According to PBEsol, Ga2PAs [P-4m2] ((100) plane strained biaxially by +1%, remaining dimensions unchanged) (remark: without LO-TO splitting) has a highest-frequency Γ mode without LO–TO splitting of 350 cm⁻¹.
At the PBE+D4 level, rock-salt aluminium nitride ((111) plane strained biaxially by +0.8%) (remark: without LO-TO splitting) shows a highest-frequency Γ mode without LO–TO splitting of 462 cm⁻¹. In the lab, AlN (F-43m) shows a highest zone-centre phonon of 646 cm⁻¹ (film, infrared spectroscopic ellipsometry).
At the CHGNet 0.3.0 (machine-learned potential) level, cubic trilithium bismuthide [Fm-3m] ((001) plane strained biaxially by -1.2%) (remark: without LO-TO splitting) shows a highest-frequency Γ mode without LO–TO splitting of 267 cm⁻¹.
According to PBEsol, hafnium germanate [I-4m2] (at 6 GPa) (remark: doubtful; without LO-TO splitting) has a highest-frequency Γ mode without LO–TO splitting of 784 cm⁻¹.
At the PET-OMat-S (machine-learned potential) level, Ni2Cu3Al3 [P4mm] (remark: without LO-TO splitting) shows a highest-frequency Γ mode without LO–TO splitting of 355 cm⁻¹.
According to GFN1-xTB (tight binding), Pb4HgSeTe4 [R3m] (remark: without LO-TO splitting) has a highest-frequency Γ mode without LO–TO splitting of 180 cm⁻¹.
According to MACE-MPA-0 (machine-learned potential), Mg3CO [Cmme] (remark: without LO-TO splitting) has a highest-frequency Γ mode without LO–TO splitting of 570 cm⁻¹.
According to LAK, aluminum orthoniobate [P-4m2] (remark: without LO-TO splitting) has a highest-frequency Γ mode without LO–TO splitting of 728 cm⁻¹.
According to rVV10, bismuth arsenide [R3m] (remark: without LO-TO splitting) has a highest-frequency Γ mode without LO–TO splitting of 153 cm⁻¹.
According to MACE-MPA-0 (machine-learned potential), WMoZn12 [R-3m] (remark: without LO-TO splitting) has a highest-frequency Γ mode without LO–TO splitting of 264 cm⁻¹.
According to PBE, alpha-zirconium [P63/mmc] (+1% uniaxial strain parallel to [11-20]) (remark: without LO-TO splitting) has a highest-frequency Γ mode without LO–TO splitting of 149 cm⁻¹.
At the PBE level, Li2PdO2 [Immm] ((100) plane strained biaxially by +1%) (remark: without LO-TO splitting) shows a highest-frequency Γ mode without LO–TO splitting of 565 cm⁻¹.
At the r2SCAN level, GeSi7 [P-4m2] ((001) plane strained biaxially by -3%) (remark: without LO-TO splitting) shows a highest-frequency Γ mode without LO–TO splitting of 533 cm⁻¹.
According to SevenNet-l3i5 (machine-learned potential), PbCrSi [C2] (remark: without LO-TO splitting) has a highest-frequency Γ mode without LO–TO splitting of 425 cm⁻¹.
According to SevenNet-0+D3(BJ) (machine-learned potential), Sr2OF2 [Cmmm] (remark: without LO-TO splitting) has a highest-frequency Γ mode without LO–TO splitting of 486 cm⁻¹.
At the PBEsol level, lithium hydride [Fm-3m] (-0.8% uniaxial strain parallel to [111]) (remark: without LO-TO splitting) shows a highest-frequency Γ mode without LO–TO splitting of 637 cm⁻¹. Experimentally, unstrained LiH (Fm-3m) has a highest zone-centre phonon of 592 cm⁻¹ (zone-centre TO phonon).
At the GFN1-xTB (tight binding) level, Mo2S3Se [P3m1] (under +2.4% shear between [11-20] and [0001]) (remark: doubtful: it relaxed to a cell whose proportions differ from the given one's by over 8%; without LO-TO splitting) shows a highest-frequency Γ mode without LO–TO splitting of 398 cm⁻¹.
At the r2SCAN level, hafnium zirconate [R-3m] (at 3 GPa) (remark: without LO-TO splitting) shows a highest-frequency Γ mode without LO–TO splitting of 609 cm⁻¹.
At the PET-OMat-S+D3(BJ) (machine-learned potential) level, a sheet of hafnium nitride bromide (under an in-plane biaxial strain of +1%) (remark: without LO-TO splitting) shows a highest-frequency Γ mode without LO–TO splitting of 653 cm⁻¹.
According to PET-OMAD-S (machine-learned potential), CuPt-type InGaP2 ((0001) plane strained biaxially by +1%) (remark: without LO-TO splitting) has a highest-frequency Γ mode without LO–TO splitting of 341 cm⁻¹. When unstrained InGaP2 (alloy, F-43m) is measured, the highest zone-centre phonon is 372 cm⁻¹ (infrared transmission).
At the PET-MAD-S 1.6 (machine-learned potential) level, CdBeSSe [Pmm2] (remark: without LO-TO splitting) shows a highest-frequency Γ mode without LO–TO splitting of 525 cm⁻¹.
According to PET-OMat-S (machine-learned potential), EuNi2GaSi [I4mm] (remark: without LO-TO splitting) has a highest-frequency Γ mode without LO–TO splitting of 350 cm⁻¹.
At the r2SCAN level, IrSi [P213] (+1% uniaxial strain along [001]) (remark: without LO-TO splitting) shows a highest-frequency Γ mode without LO–TO splitting of 354 cm⁻¹.
At the PBE+D3 level, tetragonal AgI [P4/nmm] (+1.5% biaxial strain in the (001) plane) (remark: without LO-TO splitting) shows a highest-frequency Γ mode without LO–TO splitting of 117 cm⁻¹. In the lab, AgI (P63mc) shows a highest zone-centre phonon of 112 cm⁻¹ (nanostructure, Raman scattering).
At the r2SCAN level, dilithium metasilicate [Cmc21] ((100) plane strained biaxially by -2.4%) (remark: without LO-TO splitting) shows a highest-frequency Γ mode without LO–TO splitting of 1052 cm⁻¹.
According to rigid-ion Morse (force field), cuprite dicopper oxide (under +2.25% shear between [001] and [110]) (remark: without LO-TO splitting) has a highest-frequency Γ mode without LO–TO splitting of 708 cm⁻¹. Measurements on unstrained Cu2O (Pn-3m) find a highest zone-centre phonon of 79 meV, or 637 cm⁻¹ (Γ4- (Γ15-) mode).
According to PBE, Cd2AsBr [P3m1] ((0001) plane strained biaxially by -0.5%) (remark: without LO-TO splitting) has a highest-frequency Γ mode without LO–TO splitting of 193 cm⁻¹.
At the PBE level, zinc-blende gallium mononitride (remark: without LO-TO splitting) shows a highest-frequency Γ mode without LO–TO splitting of 513 cm⁻¹. Experiment gives GaN (F-43m) a highest zone-centre phonon of 552 cm⁻¹.
According to SevenNet-0 (machine-learned potential), BaCaTi2O6 [Imm2] (remark: without LO-TO splitting) has a highest-frequency Γ mode without LO–TO splitting of 781 cm⁻¹.
At the GFN1-xTB (tight binding) level, zinc-blende GaP [F-43m] (remark: without LO-TO splitting) shows a highest-frequency Γ mode without LO–TO splitting of 300 cm⁻¹. As measured, it has a highest zone-centre phonon of 367 cm⁻¹ (zinc blende, Raman spectroscopy).
According to r²SCAN+rVV10, beta-tin(II) selenide [Cmcm] (remark: without LO-TO splitting) has a highest-frequency Γ mode without LO–TO splitting of 171 cm⁻¹.
According to PBEsol, Li2VNbO6 [R-3] (remark: without LO-TO splitting) has a highest-frequency Γ mode without LO–TO splitting of 866 cm⁻¹.